DFT (r2SCAN) gives the orthorhombic Ca2Au5Zn5 (010) surface in Pmmm a surface energy per unit area of 0.97 J m⁻².

DFT (r2SCAN) predicts that a fluorine interstitial in triclinic Ni7PtSi8 in P-1 has an effective volume of one added fluorine atom of 15.1 Å^3 and a change in total magnetization of the cell upon insertion of one F atom of 0.00 μ_B.

DFT (r2SCAN) gives the monoclinic Mg15BeTe8S8 (22-1) surface in C2 a surface energy per unit area of 0.48 J m⁻².

r²SCAN+D4 predicts that orthorhombic SiSe in Pnma has a heat of formation of 0.01 eV/atom.

DFT (r2SCAN) gives orthorhombic TaFeSi2 in Immm a bulk modulus K of 208 GPa.

hybrid DFT (HSE06) predicts that Rb2Pb2Te3 in C2/c has a calculated lowest direct bandgap of 1.14 eV and a calculated band gap including spin-orbit coupling of 0.60 eV.

r²SCAN+rVV10 gives alpha-MnMoO4 a largest local moment of 4.05 μ_B, a saturation magnetic polarisation Js of 0.00 T and an energetic preference for ferromagnetism over the lowest-lying alternative ordering of -15 meV per magnetic atom.

r²SCAN+rVV10 predicts that hexagonal Ho3Zr2Sb3 in P6_3/mcm (remark: 4f moments left out) has a magnetization M of 0.00 Bohr magnetons per atom.

an estimate of Ce³⁺'s light (r²SCAN+U ΔSCF and a learned potential's force constants, scaled to measurement) gives CaLa4Si3O13 in P63 an estimated Ce³⁺ 5d–4f photoluminescence (PL) energy of 3.50 eV.

DFT (r2SCAN) predicts that the orthorhombic Fe2Rh (010) surface in Cmcm has an electron work function of 4.74 eV.

HSE06+D3 gives tetragonal Li2ZnSnTe4 in I-42m a calculated bandgap energy of 1.43 eV.

DFT (r2SCAN) gives the cubic Mg3MnNi2 (110) surface in Fd-3m (slab: large) a COOH adsorption energy (r2SCAN) of -2.49 eV, a HCOO adsorption energy (r2SCAN) of -3.56 eV and a r²SCAN relative adsorption energy ΔΔE_ads(COOH − HCOO) of 1.069 eV.

DFT (r2SCAN) predicts that the orthorhombic HfPdAu2 (001) surface in Pmmn has a surface energy per unit area of 1.46 J m⁻².

DFT (r2SCAN) gives tetragonal Pt2Si a magnetization M of 0.00 Bohr magnetons per atom.

band alignment (HSE06, as a correction to r²SCAN+rVV10) gives the tetragonal LiHgAsO4 (100) surface in I-4 a minimum band offset relative to GaAs (HSE06) of -1.70 eV, a hybrid-functional (HSE06) hole barrier ΔEv from GaAs for the most stable surface of 3.54 eV and an electron injection barrier from GaAs at the most stable face (HSE06) of -1.70 eV.

RPBE gives the (010) surface of HoGa in Cmcm a N adsorption energy (RPBE) of -1.01 eV.